Simulation summary

| crystal | symmetry | case | theory | remark | highest phonon wavenumber at q = 0 (without LO–TO splitting) [cm⁻¹] | expt. |
|---|---|---|---|---|---|---|
| MoSSe | P6_3mc | - | GFN1-xTB (tight binding) | doubtful: it relaxed to a cell whose proportions differ from the given one's by over 8%; without LO-TO splitting | 365 | MoSSe (Janus 2H-type monolayer, P3m1): highest zone-centre phonon = 444 cm⁻¹ (monolayer, 10 K, Raman) |
| CdSeSn2Te2 | P3m1 | in the Sn2GeSeTe2 lattice | DFT (PBE) | without LO-TO splitting | 138 | - |
| Cu2O | Pn-3m | +3% uniaxial strain along [111] | PBE+D3 | without LO-TO splitting | 636 | unstrained Cu2O (cuprite, Pn-3m): highest zone-centre phonon = 605 cm⁻¹ (single crystal, infrared reflectance with Kramers-Kronig transformation) |
| HfN2Nb | P-6m2 | - | PET-OMat-S (machine-learned potential) | without LO-TO splitting | 636 | - |
| ordered Ca3AsCl1.5Br1.5 | P-4m2 | - | PET-OMAD-S (machine-learned potential) | without LO-TO splitting | 236 | - |
| Al2AsGaSb2 | P3m1 | - | DFT (PBE) | without LO-TO splitting | 340 | - |
| CaAl2Si2-type As2BaCd2 | - | - | vdW-DF | without LO-TO splitting | 152 | - |
| AlLiO2 | P3m1 | - | DFT (PBE) | without LO-TO splitting | 857 | - |
| GaZr2 | I4/mcm | in the Zr2Ni lattice | DFT (PBEsol) | without LO-TO splitting | 290 | - |
| LiRh | P-6m2 | (0001) plane strained biaxially by -3%, remaining dimensions unchanged | DFT-LDA | without LO-TO splitting | 491 | - |
| AlN6Sc5 | P31m | - | PET-OMat-S (machine-learned potential) | without LO-TO splitting | 651 | - |
| BiLiO2 | P4mm | - | r2SCAN+D4 | doubtful; without LO-TO splitting | 498 | - |
| NaInSe2 | R-3m | -1.2% uniaxial strain along [1-100] | PET-OMat-S+D3(BJ) (machine-learned potential) | without LO-TO splitting | 207 | - |
| cubic CMo | Fm-3m | - | DFT-LDA | without LO-TO splitting | 411 | - |
| cubic Laves phase NaPt2 | - | under 2.5 GPa pressure | PET-OMat-S (machine-learned potential) | without LO-TO splitting | 242 | - |
| Ge2LaPd2 | I4/mmm | under 6 GPa pressure | r2SCAN meta-GGA | without LO-TO splitting | 246 | - |
| SeTi | P6_3/mmc | (0001) biaxial strain, ε = +1.2% | SevenNet-l3i5 (machine-learned potential) | without LO-TO splitting | 195 | - |
| Cu2HgSiTe4 | I-4 | - | PET-MAD-S 1.6 (machine-learned potential) | without LO-TO splitting | 315 | - |
| fluorite-type NiSi2 | - | +1% [111] uniaxial strain | PET-OMAD-S (machine-learned potential) | without LO-TO splitting | 318 | - |
| CsReS4 | I41/amd | - | MACE-MPA-0 (machine-learned potential) | without LO-TO splitting | 489 | - |
| wurtzite SeZn | - | - | PBE+D3(BJ) | without LO-TO splitting | 222 | SeZn (zinc blende, F-43m): highest zone-centre phonon = 205 cm⁻¹ (powder, 300 K, Raman scattering) |
| AlInO3 | C2/m | - | MACE-MPA-0+D3(BJ) (machine-learned potential) | without LO-TO splitting | 768 | - |
| ordered W0.5Mo0.5Te2 | P-6m2 | (0001) biaxial strain, ε = +0.5% | optB88-vdW | without LO-TO splitting | 270 | - |
| BiGaGeSe4 | I-4m2 | - | PET-OMAD-S (machine-learned potential) | without LO-TO splitting | 171 | - |